DFT results

VRb$_2$Cl$_6$ (Immm, No. 71) by r2SCAN+U+rVV10 => hole eff. mass (c direction) 2.9 m_0, effective mass of holes in the a direction 3.6 m_0, m$_h$* (∥ b) 5.3 m_0
ZnMnCaH$_6$ (P6$_3$/mmc, No. 194) by DFT (r2SCAN) => in-plane (ab) hole effective mass 0.99 m_0, hole eff. mass (c direction) 0.94 m_0
TcNaCsI$_6$ (P312, No. 149) by r2SCAN+rVV10 => in-plane (ab) hole effective mass 10 m_0, hole eff. mass (c direction) 30 m_0
Ni$_3$NaO$_6$ (C2/m, No. 12) by r2SCAN+U => m$_h$ at 13° to [100] 7.7 m_0, hole effective mass at 13° from the normal to the ab plane 44 m_0, m$_h$* (∥ b) 49 m_0
GaAcSrS$_4$ (P2$_1$/m, No. 11) by r2SCAN+rVV10 => m$_h$* (∥ b) 0.24 m_0, m$_h$ at 5° to [100] 2.7 m_0, hole effective mass at 5° from the normal to the ab plane 8.4 m_0
MnSeO$_3$ (P2$_1$/c, No. 14) by r2SCAN+U => m$_h$ at 3° to [100] 10 m_0, m$_h$* (∥ b) 43 m_0
InNi$_2$Ti$_2$Sb (I$\bar{4}$2d, No. 122) by DFT (r2SCAN) => in-plane (ab) hole effective mass 1.4 m_0, hole eff. mass (c direction) 1.5 m_0
Li$_2$S (Pnma, No. 62) by DFT (r2SCAN) => effective mass of holes in the a direction 0.56 m_0, m$_h$* (∥ b) 1.3 m_0, hole eff. mass (c direction) 1.9 m_0
LuSmS$_3$ (Cmcm, No. 63) by DFT (r2SCAN) => hole eff. mass (c direction) 0.35 m_0, m$_h$* (∥ b) 1.4 m_0, effective mass of holes in the a direction 1.5 m_0
Cu$_3$KP$_3$O$_8$F$_6$ (C2/c, No. 15) by DFT (r2SCAN) => hole eff. mass (c direction) 2.8 m_0
CoCaO$_3$ (P2$_1$/m, No. 11) by r2SCAN+U => m$_h$* (∥ b) 3.6 m_0, m$_h$ at 4° to [100] 6.1 m_0, hole effective mass at 4° from the normal to the ab plane 12 m_0
CsKEu2I6 (Amm2) by r2SCAN+rVV10 => hole eff. mass (c direction) 20 m_0, m$_h$* (∥ b) 21 m_0, effective mass of holes in the a direction 34 m_0
Pu$_2$BiK$_3$Te$_6$ (C2/m, No. 12) by r2SCAN+rVV10 => m$_h$ at 3° to [100] 1.5 m_0, hole effective mass at 3° from the normal to the ab plane 16 m_0, m$_h$* (∥ b) 38 m_0
Ra2AcNbO6 (C2/m) by DFT (r2SCAN) => m$_h$* (⊥ bc plane) 1.1 m_0, hole eff. mass (c direction) 2.1 m_0, m$_h$* (∥ b) 3.1 m_0
ZnS (P3m1, No. 156) by DFT (r2SCAN) => in-plane (ab) hole effective mass 1.1 m_0, hole eff. mass (c direction) 1.9 m_0 [experiment: ZnS (P63mc): hole mass = 0.49 m_e (in the basal plane, top), hole mass = 1.4 m_e (along c, top)]
C$_{25}$H$_{20}$Cl$_4$O$_8$S$_4$Si (I$\bar{4}$, No. 82) by r2SCAN+rVV10 => in-plane (ab) hole effective mass 17 m_0, hole eff. mass (c direction) 11 m_0
SrHfP$_2$O$_8$ (C2/c, No. 15) by DFT (r2SCAN) => m$_h$* (∥ b) 3.3 m_0, hole effective mass at 12° from the normal to the ab plane 7.0 m_0, m$_h$ at 12° to [100] 23 m_0
FrGaS$_2$O$_8$ (P$\bar{3}$, No. 147) by DFT (r2SCAN) => in-plane (ab) hole effective mass 6.2 m_0, hole eff. mass (c direction) 3.4 m_0
Ag$_2$RbPSe$_3$S (Cm, No. 8) by r2SCAN+rVV10 => m$_h$* (∥ b) 0.45 m_0, hole effective mass at 21° from the normal to the ab plane 0.52 m_0, m$_h$* along [10$\bar{1}$] 0.65 m_0
Li$_2$SnB$_2$O$_6$ (P$\bar{3}$, No. 147) by r2SCAN+rVV10 => in-plane (ab) hole effective mass 3.6 m_0
PdK$_2$As$_2$ (Cmcm, No. 63) by r2SCAN+rVV10 => hole eff. mass (c direction) 0.30 m_0, m$_h$* (∥ b) 13 m_0, effective mass of holes in the a direction 25 m_0
VOF$_3$ (Pca2$_1$, No. 29) by r2SCAN+rVV10 => hole eff. mass (c direction) 3.1 m_0, m$_h$* (∥ b) 8.7 m_0, effective mass of holes in the a direction 19 m_0
CrMgCa$_2$N$_4$ (Pmn2$_1$, No. 31) by DFT (r2SCAN) => m$_h$* (∥ b) 1.7 m_0, hole eff. mass (c direction) 1.9 m_0, effective mass of holes in the a direction 4.4 m_0
Rb$_2$IF$_5$ (P$\bar{1}$, No. 2) by DFT (r2SCAN) => m*$_h$ (7° off [1$\bar{1}$$\bar{1}$]) 5.6 m_0, m*$_h$ (31° off [111]) 6.2 m_0